Simulation summary

Q: What does LDA give for 3R-NbS2 [R3m]?
A: The near-Fermi-level density of states (DOS, window half-width ≈ 0.2 eV) is 0.927 states/eV per atom and the mean Fermi velocity ⟨vF⟩ is 2.326 10⁵ m/s.

Task: estimate the r²SCAN result for a (010) slab of PtNiGeSi [P2_1/m] (7.1 Å film).
Answer: near-Fermi-level density of states (DOS, window half-width ≈ 0.2 eV) 0.510 states/eV per atom

Q: What does r²SCAN give for neutral copper at an interstitial site in TaWSi2C4 [P3m1] (32-atom cell, from the pure elements) (remark: doubtful: it includes the strain energy of another functional's geometry)?
A: The E_f is 2.02 eV.

Task: estimate the GGA-PBEsol result for Si5C3 [P-43m] (remark: doubtful).
Answer: enthalpy of mixing ΔH_mix with respect to pure Fd-3m carbon and Fd-3m silicon 170.3 meV atom⁻¹

Q: What does r²SCAN give for a (10-10) slab of ScCuSi [P-62m] (5.5 Å film)?
A: The near-Fermi-level density of states (DOS, window half-width ≈ 0.2 eV) is 0.432 states/eV per atom.

When CdH2O2 (P-3m1) is measured, the band gap is 4.45 eV (nanostructure, 40 nm, optical absorption).
Task: estimate the r2SCAN+rVV10 result for a 2D sheet of brucite-type CdH2O2 (1 layer).
Answer: theoretical energy band gap 2.83 eV

Task: estimate the GGA-PBEsol result for CoRuSi4 [P4/mmm].
Answer: near-Fermi-level density of states (DOS, window half-width ≈ 0.4 eV) 0.404 states/eV per atom

Q: What does GGA-PBE give for a (001) slab of Ir2Al9 [P2_1/c] (8.7 Å film)?
A: The average nearest-neighbor distance ⟨dNN⟩ is 2.499 Å, the film thickness measured between the outermost atomic centers is 8.201 Å and the minimum nearest-neighbour distance is 2.455 Å.

Task: estimate the r²SCAN result for a neutral Co-on-Pt antisite in CoPtNi [P3m1] (27-atom cell, from the pure elements) (remark: doubtful: it includes the strain energy of another functional's geometry).
Answer: E_f -0.21 eV

Q: What does GGA-PBEsol give for neutral antisite zinc on the palladium sublattice (site 2 of 2) in Pd6ZnPb [P4/mmm] (32-atom cell, from the pure elements)?
A: The E_f is -0.80 eV.

Task: estimate the r²SCAN result for magnesium on the manganese site in C38-type MnAlGe (25% Mg).
Answer: near-Fermi-level density of states (DOS, window half-width ≈ 0.4 eV) 0.301 states/eV per atom, spin polarization P close to the Fermi level 13.42 %, total magnetization of the cell 8.807 μB and maximum atom-resolved spin moment 3.237 μB

Task: estimate the HSE06@PBE result for a (11-20) slab of K2Be2AsP [P-6m2] (7.6 Å film).
Answer: IP 4.14 eV

Q: What does LDA give for Na2H6SeSO10 [P1]?
A: The atomic volume is 10.3 Å³ per atom.

Q: What does GGA-PBE give for a (001) slab of BaCO3 [Pnma] (17.7 Å film)?
A: The theoretical energy band gap is 3.28 eV.

Task: estimate the MACE-MPA-0 (machine-learned potential) result for a neutral silicon vacancy in Si4GeC3 [P-43m] (32-atom cell, from the pure elements).
Answer: E_f 0.72 eV

Q: What does PBE+D3(BJ) give for a 2D sheet of SnCuO2 [P4mm] (1 layer)?
A: The cleavage energy is 0.38 J/m^2.

Q: What does AM05 give for a (010) slab of GaAl2As2P [Cm] (4.0 Å film)?
A: The electron affinity χ is 3.65 eV.

Task: estimate the HSE result for Al6AsP2Sb3 [Cm] (remark: doubtful: it includes the strain energy of another functional's geometry).
Answer: ΔH_mix relative to Al2AsSb (R3m) and Al2PSb (R3m) -0.501 meV atom⁻¹

Task: estimate the PET-MAD-S 1.6 (machine-learned potential) result for Na4H3F [Pm-3m].
Answer: GH 24.75 GPa, polycrystalline Young's modulus (Hill) 57.04 GPa, highest zone-center phonon frequency of the computed cell 852.7 cm⁻¹, ΔH_mix relative to NaF (Fm-3m) and NaH (Fm-3m) -9.970 meV atom⁻¹, Poisson's ratio νH in the Hill approximation 0.152 and polycrystalline P-wave velocity 5.757 km s⁻¹

Task: estimate the GGA-PBE result for a (010) slab of GeSiO4 [Pc] (7.1 Å film).
Answer: electron affinity χ 5.02 eV

Q: What does PBE+D3 give for a 2D sheet of Bi2InSbTe6 [Pm] (2 layers) (remark: doubtful)?
A: The electron affinity χ is 5.01 eV.

As measured, NbP (I41md) has a = 3.335, c = 11.379 Å (non-centrosymmetric tetragonal, 300 K, powder XRD).
Task: estimate the r²SCAN result for NbP [I4_1md].
Answer: cell parameter a 3.339 Å and c lattice constant 11.46 Å

Q: What does WC give for a (111) film of Cr (about 11 Å thick)?
A: The near-Fermi-level density of states (DOS, window half-width ≈ 0.2 eV) is 1.006 states/eV per atom.

Q: What does GGA-PBEsol give for a (110) slab of W3Mo2 [C2/m] (12.6 Å film)?
A: The theoretical energy band gap is 0.00 eV.